Formula	Space group	Case	Method	Remark	Result	lab value
TiRhPdAg intermetallic	No. 47	-	r²SCAN	-	density ρ 10.10 g/cc; nearest-neighbor distance averaged over all atoms 2.682 Å; unit cell dimension a 3.633 Å; lattice parameter b 3.946 Å; unit cell dimension c 4.186 Å; ⟨d⟩ from the Ti site to its 12 NNs 2.777 Å	-
ScNbO4	I41/amd	on the lattice of ScVO4	r²SCAN	-	calculated min. direct gap 4.094 eV	unstrained ScNbO4 (monoclinic wolframite-type, P2/c): band gap 4.8 eV (powder, UV-vis diffuse reflectance)
ordered Mg₀.₆Zn₀.₄O	No. 12	biaxial ε_∥ = +1.5%, (010) plane	rigid-ion Morse (force field)	without LO-TO splitting	highest-frequency Γ mode without LO–TO splitting 645 1/cm	-
barium gallium antimonide BaGa₂Sb	No. 99	-	HSE06	-	calculated energy gap 0.00 eV	-
Hf2Zr2P	P-3m1	-	LDA	-	electronic density of states near the Fermi level (within about 0.2 eV) 0.849 states/eV per atom	-
CsRbK2Cd4As4	C2/m	-	r²SCAN	-	average volume per atom 31.8 Å3/atom	-
GdOH	No. 129	-	PBEsol+SOC	-	largest single-site spin moment (m_max) 6.748 Bohr magnetons; largest orbital moment magnitude on any atom 0.013 Bohr magnetons	-
ordered Si₀.₅Ge₀.₅	No. 38	cell parameters taken from SiSn	LDA	without LO-TO splitting	highest-frequency Γ mode without LO–TO splitting 364 1/cm	Si0.5Ge0.5 (diamond-type random alloy, Fd-3m): highest zone-centre phonon 490 cm⁻¹ (film, 300 K, Raman scattering)
zirconium tin sulfide ZrSn₂S₆	No. 148	cell parameters taken from ZrSn₂Se₆	rVV10	without LO-TO splitting	highest-frequency Γ mode without LO–TO splitting 270 1/cm	-
niobium tungsten boride NbWB₂	No. 38	-	PBEsol+DMFT	-	long-time d-shell moment in the paramagnet (maximum over sites) 0.084 Bohr magnetons; maximum equal-time d-shell moment 1.677 Bohr magnetons; quasiparticle mass enhancement 1/Z 1.032	-
Ti2WIn	P4/mmm	-	GGA-PBEsol	-	ρ × λ (directional average) 13.56 10⁻¹⁶ Ω m²; ab-plane ρ × λ 13.32 10⁻¹⁶ Ω m²; ρλ along the c-axis 14.08 10⁻¹⁶ Ω m²; Poisson's ratio (Voigt–Reuss–Hill average) 0.290; longitudinal acoustic velocity (polycrystalline average) 5.003 km s⁻¹; aggregate shear-wave velocity V_S 2.722 km s⁻¹	-
Pb4Bi	P-3m1	-	BEEF-vdW	-	electronic density of states near the Fermi level (within about 0.2 eV) 0.626 states/eV per atom	-
mercury cadmium selenide HgCd₂Se₃	No. 9	-	r²SCAN	-	calculated energy gap 0.45 eV	-
ScYS3	R3c	-	r²SCAN	-	density ρ 3.309 g/cc; nearest-neighbor distance averaged over all atoms 2.587 Å; unit cell dimension a 6.686 Å; unit cell dimension c 17.89 Å; ⟨d⟩ from the Y site to its 6 NNs 2.741 Å	ScYS3 (orthorhombic, Pna21): density 3.63 g/cm³ (single crystal, X-ray density)
InGa₃P₂Sb₂	No. 115	biaxial ε_∥ = -3%, (001) plane	PET-MAD-S 1.6 (machine-learned potential)	-	softest optical mode frequency at q = 0 (negative if unstable) 53.28 1/cm	-
potassium bismuth titanium oxide KBiTi₂O₆	No. 99	-	MACE-MPA-0+D3(BJ) (machine-learned potential)	-	formation energy per atom -2.65 eV/atom	-
FeAs2O	Pmc21	-1.2% uniaxial strain along [100]	r²SCAN+D3(BJ)	-	maximum distance from O to its first-shell neighbors 1.920 Å; mean strain normal to the load axis 0.431 %	-
Ni₆Ga₄AlSn intermetallic	No. 139	-	r²SCAN	-	density ρ 8.622 g/cc; nearest-neighbor distance averaged over all atoms 2.494 Å; unit cell dimension a 4.141 Å; unit cell dimension c 17.45 Å; ⟨d⟩ from the Sn site to its 14 NNs 2.758 Å	-
Hg₆SeTe₅	No. 115	-	r²SCAN	-	average volume per atom 34.5 Å3/atom	-
Lu2YAlO6	R-3	-	LDA	-	formation energy per atom -3.65 eV/atom	-
moissanite-6H (silicon carbide)	-	biaxial ε_∥ = -1%, (101̄0) plane	GGA-PBEsol	-	strain energy 3.593 meV/atom; half-trace of the in-plane stress tensor (compression negative) -5.654 GPa	-
In₃Ga₅Se₅S₃	No. 156	biaxial ε_∥ = +1.5%, (0001) plane	HSE06+D3(BJ)	-	calculated energy gap 1.30 eV	-
YCuSn intermetallic	No. 129	-	r²SCAN-L	-	formation energy per atom -0.59 eV/atom	-
SiAsS	No. 2	-	rev-vdW-DF2	-	bulk modulus 24 GPa	-